Computed values

tetragonal As1 Sc2 Zr1 (I-4, tetragonal) was studied in DFT-r2SCAN, where its volume equals 20.9 Å³/atom.
monoclinic Al1 Br1 Cl4 (C2/c, monoclinic) was studied in rev-vdW-DF2, where its volume equals 26.1 Å³/atom.
tetragonal Cd4 Ge3 Sr1 (P4/mmm, tetragonal) was studied in DFT-r2SCAN, where its volume equals 23.7 Å³/atom.
monoclinic sodium aluminum tetrafluoride (NaAlF4) (C2, monoclinic) was studied in DFT-r2SCAN, where its volume equals 13.3 Å³/atom. Measurements on NaAlF4 (Cmcm) find a volume of 11.86 Å³/atom (293 K, diffraction).